DFT results

* Y<sub>5</sub>CSe<sub>4</sub> [I4/m]: r2SCAN+D3(BJ)-ATM electronic DOS in a window of about ±0.2 eV centered on the Fermi energy 0.429 states/eV per atom
* Ge<sub>6</sub>Si<sub>5</sub>C<sub>5</sub> [Cm], under an applied pressure of 6 GPa: DFT-LDA electronic DOS in a window of about ±0.4 eV centered on the Fermi energy 0.220 states/eV per atom
* LuPd<sub>3</sub>Au [P1], P1-ordered, unlike-pair fraction 44%: r2SCAN meta-GGA volumetric mass density 13.49 g/cm³, mean nearest-neighbour distance 2.817 Å, lattice constant a 4.987 Å, b 4.999 Å, unit-cell parameter c 7.639 Å
* TaCoSi [Cmcm]: LDA (VWN) electronic DOS in a window of about ±0.2 eV centered on the Fermi energy 0.615 states/eV per atom
* delafossite AgInO2 [R-3m]: r2SCAN meta-GGA lattice constant a 3.290 Å, unit-cell parameter c 18.96 Å, volumetric mass density 7.138 g/cm³, mean nearest-neighbour distance 2.108 Å, distance from silver to the closest atom in its first coordination shell 2.082 Å, longest Ag–neighbour distance in the first coordination sphere 2.082 Å [expt.: a = 3.276, c = 18.875 Å (3-layer polytype, powder X-ray diffraction)]
* Sc<sub>3</sub>Rh<sub>2</sub>Ag<sub>3</sub> [P-62m], at the lattice parameters of Sc<sub>3</sub>Co<sub>2</sub>Ag<sub>3</sub>: SevenNet-l3i5 (machine-learned potential) G<sub>VRH</sub> 30.35 GPa, VRH-averaged elastic modulus E 84.58 GPa, second-order elastic constant C<sub>11</sub> 196.3 GPa, second-order elastic constant C<sub>12</sub> 127.5 GPa, second-order elastic constant C<sub>13</sub> 104.2 GPa, second-order elastic constant C<sub>33</sub> 148.8 GPa
* Ir<sub>4</sub>Rh<sub>4</sub>Zn<sub>4</sub>Al<sub>3</sub>In [P-42m]: DFT (PBEsol) (remark: doubtful) electronic DOS in a window of about ±0.4 eV centered on the Fermi energy 0.329 states/eV per atom
* MgCdZnHgTe<sub>4</sub> [Pmm2], uniaxially strained by -2% along [010]: HSE12s theoretical E<sub>g</sub> 1.5 eV
* Y<sub>5</sub>AsSe<sub>4</sub> [Immm]: MACE-MPA-0 (machine-learned potential) bulk modulus B 76 GPa
* Ru<sub>4</sub>CoIr<sub>7</sub> [C2], uniaxially strained by -3.6% along [010]: r2SCAN meta-GGA electronic DOS in a window of about ±0.4 eV centered on the Fermi energy 0.936 states/eV per atom, E<sub>strained</sub> − E<sub>unstrained</sub> 37.14 meV/atom, σ<sub>uniaxial</sub> (tensile > 0) -25.27 GPa
* Ni<sub>2</sub>C [Pnnm]: DFT (PBEsol) electronic DOS in a window of about ±0.2 eV centered on the Fermi energy 0.241 states/eV per atom
* SrNb<sub>2</sub>O<sub>5</sub> [Cmmm]: DFT (PBEsol) bulk modulus B 202 GPa